Benchmark for C10H23NOZn (P-1)

Volume. Calculations give 8.167 Å³/atom with HSE06+D3, 7.92 Å³/atom with r²SCAN+rVV10 and 7.97 Å³/atom with SevenNet-l3i5+D3(BJ) (machine-learned potential). Experiment gives 8.55 Å³/atom (100 K, diffraction).